Calculated properties

At the PBEsol level, Cu2ZnGeSe4 (space group Fmm2) shows a volume of 21.5 Å³/atom. When Cu2ZnGeSe4 (I-42m) is measured, the volume is 21.73 Å³/atom (diffraction).

At the OFR2 level, C18H14O2S2 (space group P-1) shows a calculated band gap of 0.85 eV.

According to HSE06, yttrium pentaphosphide (space group P21/m) has a shortest distance from P to its first shell of neighbours of 2.153 Å and a longest distance from P to its first shell of neighbours of 2.196 Å.

At the MS-B86bl level, Mo5Ge3 (space group I4/mcm) (at 4 GPa) shows a density of states within about 0.4 eV of the Fermi level of 0.646 states/eV per atom.

According to SevenNet-l3i5 (machine-learned potential), AgSbS (space group Pnma) has a shear modulus (Hill average) of 9.82 GPa, a Young's modulus (Hill average) of 27.38 GPa, a Poisson's ratio (Hill average) of 0.395, a longitudinal speed of sound in a polycrystal of 3.251 km/s, a transverse speed of sound in a polycrystal of 1.356 km/s and an elastic Debye temperature of 152.0 K.

According to HSE06+D3, CB4Cl6O (space group R3m) (external pressure of 1.5 GPa) has a lattice constant a of 10.69 Å, a lattice constant c of 7.243 Å, a density of 1.973 g/cm³, a mean distance to the nearest neighbour of 1.608 Å, a shortest distance from B to its first shell of neighbours of 1.496 Å and a longest distance from B to its first shell of neighbours of 1.744 Å. In experiments on CB4Cl6O (R3m) at ambient pressure, a = 11.15, c = 7.586 Å (292 K, diffraction).

At the r2SCAN level, scheelite-type BaMoO4 (space group I41/a) (+3% uniaxial strain along [100], other dimensions held) (remark: doubtful) shows a mean electron mass of 2.41 m_e.

At the PET-OMat-S (machine-learned potential) level, HfWSiGe3 (space group C2) shows a volume of 16.1 Å³/atom.

According to PBEsol, Zr3HfP4 (space group P3m1) has a volume of 18.0 Å³/atom.

At the rVV10 level, TaPtS4 (space group P2/m) shows a lowest optical phonon at the zone centre (negative if imaginary) of -83.29 cm⁻¹.

According to CAM-B3LYP, Cd2Mn2SSe3 (space group P1) (+2.4% uniaxial strain along [001]) has a largest spin moment on one atom of 4.483 μB.

According to r2SCAN, C10F4N4S4 (space group P21/c) (on the lattice of C10H4N4S4) (remark: doubtful) has a hole mass (harmonic mean over directions) of 2.756 m_e.